Compound, Space group, System, Method, Remark, Result, experiment
Ga4N2PAs, #44, -, PBE+D3(BJ), -, cell volume per atom 20.0 Å³/atom, -
Fe2Ag4GaSi (iron silver gallium silicide), #166, -, PBEsol, -, net magnetization 0.77 μB/atom, -
La2Cl3I3, #38, uniaxially strained by +1.5% along [100], PBE+D3(BJ), without LO-TO splitting, maximum zone-center phonon frequency (no LO-TO splitting) 214 cm⁻¹, -
Pt3PdGeSi3, #6, -, rev-vdW-DF2, -, cell volume per atom 15.7 Å³/atom, -
Ti-W compound TiW, #65, -2% biaxial strain parallel to (001), PBE, -, cell volume per atom 15.8 Å³/atom, -
LiAgH2 (lithium silver hydride), #166, -, LDA, -, cell volume per atom 8.8 Å³/atom, -
GeSi5N8, #82, -, LDA, -, calculated E_g^dir 3.613 eV, -
V2WMoS8 (vanadium tungsten molybdenum sulfide), #187, -, PBE, -, net magnetization 0.13 μB/atom, -
HfVO4 (hafnium vanadium oxide), #115, -, PBEsol+U, doubtful, harmonic mean of the directional hole effective masses 1.893 m0, -
Nb-W-Co-Pt compound Nb3W3Co6Pt, #8, -, PBEsol, -, average distance from the Pt site to its 12 nearest neighbors 2.636 angstrom, -
Te, Pm-3m, "-3.6% biaxial strain in the (001) plane, other dimensions held", PBEsol, -, mean carrier speed at the Fermi energy 16.50 10⁵ m/s; average in-plane stress (tensile positive) -6.297 GPa, -
Fe2Pd7Cu19, P4mm, -, PBE, -, ΔE_f -0.08 eV per atom, -
ZrS2 (zirconium sulfide), -, "two-dimensional crystal, cell parameters taken from PtS2", PBEsol, -, calculated E_g^dir 1.577 eV, -
Ti-Mo-Pt-Co compound TiMoPt3Co3, #115, -, MACE-MPA-0 (machine-learned potential), -, arithmetic mean of the Voigt and Reuss shear moduli 115.5 GPa; aggregate Young's modulus Y (VRH) 298.8 GPa; c11 366.5 GPa; c12 193.1 GPa; c13 177.8 GPa; c33 345.9 GPa, -
GeSi4C5, #82, -, PBEsol, -, cell volume per atom 10.7 Å³/atom, -
AlB3N4, #6, strained +5.4% in shear between [100] and [010], LDA, -, harmonic mean of the directional hole effective masses 0.965 m0, -
h-ScN, P63/mmc, -, GW (G₀W₀@PBE), -, calculated energy gap 1.36 eV, ScN (Fm-3m): band gap 0.9 eV
Y4Sc3InN8 (yttrium scandium indium nitride), #10, uniaxially strained by +1% along [001], PBEsol, -, harmonic mean of the directional hole effective masses 0.428 m0; strain energy E_s 1.251 meV per atom; uniaxial stress σ (positive in tension) 3.262 GPa, -
Ni-Ga-Al compound Ni2GaAl3, #47, at a pressure of 3 GPa, WC, -, N(E) within ~0.2 eV of E_F 0.492 states/eV per atom, -
La2ScAlO6, R-3, +0.8% biaxial strain in the (0001) plane, SCAN, -, cell volume per atom 12.2 Å³/atom, -
Ba2FeNbO6 (barium iron niobium oxide), #123, "P4/mmm ordering, 33% unlike pairs", r²SCAN, not the ground state, N(E) within ~0.4 eV of E_F 0.120 states/eV per atom; spin polarization near the Fermi level -35.20 %; highest spin moment of any atom 3.955 μ_B, -
Sr2SO5, #12, -, r²SCAN, -, ΔE_f -2.52 eV per atom, -
Zn4Sn2SiGeN8, P1, -2% biaxial strain in the (001) plane, SevenNet-0 (machine-learned potential), -, strain energy E_s 8.357 meV per atom; average in-plane stress (tensile positive) -5.331 GPa, -
Pt-Ag-Cu compound PtAgCu, #44, at a pressure of 3 GPa, PBEsol, -, calculated energy gap 0.00 eV, -
Ba2HgZnO4, P4/mmm, +2% biaxial strain in the (001) plane, PBE, -, lowest optical phonon frequency at Γ (imaginary shown as negative) 42.84 cm⁻¹, -
W4Te7S, #8, -, rev-vdW-DF2, -, ΔE_f -0.15 eV per atom, -
SiO2, #9, at a pressure of 6 GPa, MACE-MPA-0 (machine-learned potential), -, cell volume per atom 13.0 Å³/atom, SiO2 (Cc) at ambient pressure: volume 14.74 Å³/atom (diffraction)
Hf2WMoO8 (hafnium tungsten molybdenum oxide), #65, -, PET-OMat-S (machine-learned potential), without LO-TO splitting, maximum zone-center phonon frequency (no LO-TO splitting) 782 cm⁻¹, -
Ge4SSeTe2, -, "two-dimensional crystal, +3% equibiaxial in-plane strain", PBE, -, calculated E_g^dir 0.815 eV, -
PdCdSi (palladium cadmium silicide), #69, -, PBEsol, -, ΔE_f -0.20 eV per atom, -
luzonite-type Ga3InN4, -, -, WC, -, calculated energy gap 0.90 eV, "In0.25Ga0.75N (alloy, wurtzite, P63mc): band gap 2.71 eV (film, spectroscopic ellipsometry)"
Ga2AlPAs2, P3m1, -, PBE, -, harmonic mean of the directional hole effective masses 0.148 m0; arithmetic mean of the Voigt and Reuss shear moduli 43.22 GPa; aggregate Young's modulus Y (VRH) 106.9 GPa; c11 132.5 GPa; c12 39.10 GPa, -